Simulation summary

niobyl arsenate (NbAsO$_{5}$) (P4/nmm)
functional: PBE0@PBE
theoretical lowest direct bandgap: 6.001 eV

indium monobromide (InBr), two-dimensional crystal
functional: hybrid DFT (HSE06)
theoretical lowest direct bandgap: 3.110 eV

ordered Ge$_{0.9375}$Si$_{0.0625}$ (P3m1)
functional: hybrid DFT (HSE06)
theoretical lowest direct bandgap: 0.444 eV

SrCaTiSnO$_{6}$ (P4mm)
functional: DFT-PBE
theoretical lowest direct bandgap: 2.454 eV

Cu3NbSe2S2 (Cmm2)
functional: DFT (LDA)
theoretical lowest direct bandgap: 1.878 eV

AlN (Fm-3m)
functional: GW (G₀W₀@PBE)
theoretical lowest direct bandgap: 6.874 eV
experiment: AlN (F-43m): smallest direct gap 5.93 eV (film, spectroscopic ellipsometry)

ZrSiC$_{2}$ (R3m), +0.8% uniaxial deformation along [0001]
functional: HSE06@PBE
theoretical lowest direct bandgap: 1.803 eV

ice VIII (dihydrogen monoxide) (I4$_{1}$/amd), strained +3.6% in shear between [110] and [001]
functional: PBE+D3(BJ)
theoretical lowest direct bandgap: 5.632 eV
experiment: unstrained H2O (ice, P63/mmc): optical gap 7.4 eV (ultraviolet absorption edge)

MgGa$_{2}$GeN$_{4}$ (Pmm2), biaxial ε$_{∥}$ = -2%, (001) plane
functional: HSE06@PBE
theoretical lowest direct bandgap: 2.434 eV

Sr2NI (R-3m), on the lattice of Ba2NI
functional: DFT-PBE
theoretical lowest direct bandgap: 1.349 eV

M'-YTaO4 (P2/c), -1.5% biaxial strain in the (001) plane
functional: DFT-PBE
theoretical lowest direct bandgap: 4.330 eV
experiment: unstrained YTaO4 (C2/c): optical gap 5.0 eV (single crystal, absorption edge from Tauc plots of polarized transmittance)

ordered ZnS$_{0.875}$Se$_{0.125}$ (P3m1), +2% uniaxial deformation along [0001]
functional: DFT (LDA)
theoretical lowest direct bandgap: 1.431 eV

BaSrTi2O6 (I4mm), +4.5% shear strain between [001] and [100]
functional: DFT-PBEsol
theoretical lowest direct bandgap: 2.112 eV
experiment: BaSrTi2O6 (alloy, Pm-3m): smallest direct gap 3.96 eV (film, optical transmittance)

sulphur (S) (P3$_{2}$21)
functional: hybrid DFT (HSE06)
theoretical lowest direct bandgap: 3.272 eV

In$_{2}$AlGaO$_{6}$ (R3), pressure: 3 GPa
functional: HSE06@PBE
theoretical lowest direct bandgap: 3.888 eV

Ga$_{4}$SnSiO$_{10}$ (Amm2), at the lattice parameters of Al$_{4}$SnSiO$_{10}$
functional: HSE06@PBE
theoretical lowest direct bandgap: 5.016 eV

Ba2SnTiO6 (Amm2)
functional: hybrid DFT (HSE06)
theoretical lowest direct bandgap: 4.183 eV

In$_{2}$Ga$_{2}$SSe$_{3}$ (P3m1)
functional: GW (G₀W₀@PBE)
theoretical lowest direct bandgap: 1.309 eV

rock-salt magnesia, (111) plane strained biaxially by +4.5%, remaining dimensions unchanged
functional: DFT (LDA)
theoretical lowest direct bandgap: 3.754 eV
experiment: unstrained MgO (Fm-3m): band gap 7.8 eV

GeSi$_{2}$N$_{4}$ (Pm), biaxial ε$_{∥}$ = +2%, (001) plane
functional: HSE06@PBE
theoretical lowest direct bandgap: 4.710 eV

Ca2NH (P-3m1)
functional: PBE+D3
theoretical lowest direct bandgap: 1.778 eV

MgCdSSe (P3m1)
functional: vdW-DF-cx
theoretical lowest direct bandgap: 1.497 eV

BiNbO4 (Pnna)
functional: HSE06@PBE
theoretical lowest direct bandgap: 4.578 eV
experiment: BiNbO4 (P-1): band gap 3.36 eV (powder, diffuse reflectance)

InScN2 (P3m1), at 9 GPa
functional: GW (G₀W₀@PBE)
theoretical lowest direct bandgap: 1.577 eV